rock-salt zinc(II) oxide by r2SCAN => G$_{VRH}$ 74.63 GPa, modulus of elasticity (Hill average) 198.3 GPa, elastic modulus C$_{11}$ 262.0 GPa, elastic modulus C$_{12}$ 158.7 GPa, elastic modulus C$_{44}$ 95.49 GPa, VRH Poisson's ratio 0.329 [experiment: ZnO (P63mc): Poisson's ratio = 0.34; ZnO (wurtzite, P63mc): Young's modulus = 124 GPa (Voigt average from measured single-crystal stiffnesses); ZnO (zincite, P63mc): shear modulus = 44.2 GPa (polycrystal, 298 K, 99% dense, ultrasonic interferometry)]
zinc-blende aluminium antimonide by PET-OMat-S (machine-learned potential) => G$_{VRH}$ 28.21 GPa, modulus of elasticity (Hill average) 71.06 GPa, elastic modulus C$_{11}$ 75.04 GPa, elastic modulus C$_{12}$ 36.37 GPa, elastic modulus C$_{44}$ 36.33 GPa, VRH Poisson's ratio 0.260 [experiment: shear modulus = 31.9 GPa, Young's modulus = 83 GPa (polycrystal, 298 K), C11 = 89.4 GPa (ZnS type, single crystal, adiabatic), C12 = 43 GPa, C44 = 40.7 GPa (cubic), Poisson's ratio = 0.26 (polycrystal, 298 K)]
Al$_2$C$_4$Nb$_3$Ti$_3$ (P3m1, #156) by PET-OMAD-S (machine-learned potential) => G$_{VRH}$ 112.8 GPa, modulus of elasticity (Hill average) 275.0 GPa, elastic modulus C$_{11}$ 309.5 GPa, elastic modulus C$_{12}$ 86.84 GPa, elastic modulus C$_{13}$ 99.82 GPa, elastic modulus C$_{33}$ 279.8 GPa
S$_6$SeSn$_4$Te (R3m, #160) by PBEsol => G$_{VRH}$ 22.98 GPa, modulus of elasticity (Hill average) 57.53 GPa, maximum zone-centre vibrational frequency of the computational cell 299.3 cm⁻¹, excess enthalpy over a mechanical mixture of R-3m Sn$_2$S$_3$Se and R-3m Sn$_2$S$_3$Te 3.340 meV/atom, VRH Poisson's ratio 0.252, polycrystalline P-wave velocity 3.764 km s⁻¹
Li$_2$N$_8$Pd$_2$PtS (C2/m, #12) by PET-MAD-S 1.6 (machine-learned potential) => G$_{VRH}$ 55.00 GPa, modulus of elasticity (Hill average) 144.0 GPa, maximum zone-centre vibrational frequency of the computational cell 701.4 cm⁻¹, excess enthalpy over a mechanical mixture of R-3m Li$_2$Pd$_3$SN$_8$ and R-3m Li$_2$Pt$_3$SN$_8$ -16.03 meV/atom
BaHfO$_6$SnZr (Fmm2, #42) by MACE-MPA-0+D3(BJ) (machine-learned potential) => G$_{VRH}$ 62.84 GPa, modulus of elasticity (Hill average) 164.8 GPa, maximum zone-centre vibrational frequency of the computational cell 765.6 cm⁻¹, excess enthalpy over a mechanical mixture of Pmm2 BaSnZr$_2$O$_6$ and Pmm2 BaSnHf$_2$O$_6$ 0.341 meV/atom, VRH Poisson's ratio 0.312, polycrystalline P-wave velocity 5.746 km s⁻¹
Al$_3$Ga$_2$InP$_6$ (P31m, #157) by MACE-MPA-0 (machine-learned potential) => G$_{VRH}$ 41.68 GPa, modulus of elasticity (Hill average) 107.6 GPa, maximum zone-centre vibrational frequency of the computational cell 400.3 cm⁻¹, excess enthalpy over a mechanical mixture of P3m1 GaAlP$_2$ and P3m1 InAlP$_2$ 1.161 meV/atom, VRH Poisson's ratio 0.291, empirically predicted hardness H$_V$ 6.294 GPa
BeCd$_2$SSe$_2$ (Imm2, #44) by PET-OMat-S (machine-learned potential) => G$_{VRH}$ 22.66 GPa, modulus of elasticity (Hill average) 59.68 GPa, VRH Poisson's ratio 0.317, polycrystalline P-wave velocity 4.138 km s⁻¹, transverse acoustic velocity v$_T$ in polycrystalline form 2.142 km s⁻¹, Debye temperature (elastic) 248.3 K
S$_6$Se$_3$TeZn$_{10}$ (P1, #1) by PET-OMat-S+D3(BJ) (machine-learned potential) => G$_{VRH}$ 30.23 GPa, modulus of elasticity (Hill average) 79.01 GPa, maximum zone-centre vibrational frequency of the computational cell 323.3 cm⁻¹, excess enthalpy over a mechanical mixture of C2 Zn$_5$S$_3$Se$_2$ and C2 Zn$_5$S$_3$Te$_2$ 3.543 meV/atom
cubic BaSnO3 (Pm-3m) by rigid-ion Morse (force field) => G$_{VRH}$ 92.21 GPa, modulus of elasticity (Hill average) 230.6 GPa, elastic modulus C$_{11}$ 267.2 GPa, elastic modulus C$_{12}$ 97.48 GPa, elastic modulus C$_{44}$ 97.48 GPa, VRH Poisson's ratio 0.251 [experiment: shear modulus = 99.9 GPa (polycrystal, 95% dense, ultrasonic pulse-echo), Young's modulus = 244 GPa (cubic, ceramic, 298 K, about 95% dense), Poisson's ratio = 0.22 (cubic, ceramic)]
Ge3As4 (P-43m) by r2SCAN => G$_{VRH}$ 35.62 GPa, modulus of elasticity (Hill average) 88.01 GPa, elastic modulus C$_{11}$ 91.43 GPa, elastic modulus C$_{12}$ 37.47 GPa, elastic modulus C$_{44}$ 42.89 GPa, VRH Poisson's ratio 0.235
AlN$_4$Sc$_3$ (Pm-3m, #221) by PET-OMAD-S+D3(BJ) (machine-learned potential) => G$_{VRH}$ 176.1 GPa, modulus of elasticity (Hill average) 417.4 GPa, excess enthalpy over a mechanical mixture of Fm-3m ScN and Fm-3m AlN 130.9 meV/atom, VRH Poisson's ratio 0.185, polycrystalline P-wave velocity 10.19 km s⁻¹, transverse acoustic velocity v$_T$ in polycrystalline form 6.335 km s⁻¹
Co$_2$Fe$_3$Ni (P4/mmm, #123) by EAM (force field) => G$_{VRH}$ 59.00 GPa, modulus of elasticity (Hill average) 158.3 GPa, elastic modulus C$_{11}$ 191.4 GPa, elastic modulus C$_{12}$ 153.6 GPa, elastic modulus C$_{13}$ 153.7 GPa, elastic modulus C$_{33}$ 191.7 GPa
Al$_4$AsIn$_4$P$_4$Sb$_3$ (Cm, #8) by SevenNet-l3i5 (machine-learned potential) => G$_{VRH}$ 25.45 GPa, modulus of elasticity (Hill average) 65.94 GPa, maximum zone-centre vibrational frequency of the computational cell 373.8 cm⁻¹, excess enthalpy over a mechanical mixture of Pm InAlPAs and Pm InAlPSb -2.549 meV/atom, VRH Poisson's ratio 0.295, empirically predicted hardness H$_V$ 3.843 GPa
Fe5Rh2Pd3 (P4/mmm) by PET-OMat-S (machine-learned potential) => G$_{VRH}$ 67.45 GPa, modulus of elasticity (Hill average) 174.8 GPa, elastic modulus C$_{11}$ 242.8 GPa, elastic modulus C$_{12}$ 35.36 GPa, elastic modulus C$_{13}$ 133.8 GPa, elastic modulus C$_{33}$ 230.2 GPa
AlBiLaO$_6$Sc (R3, #146) by PBE => G$_{VRH}$ 51.92 GPa, modulus of elasticity (Hill average) 136.8 GPa, maximum zone-centre vibrational frequency of the computational cell 594.9 cm⁻¹, excess enthalpy over a mechanical mixture of R-3 La$_2$BiAlO$_6$ and R-3 Sc$_2$BiAlO$_6$ 21.85 meV/atom, VRH Poisson's ratio 0.317, polycrystalline P-wave velocity 5.503 km s⁻¹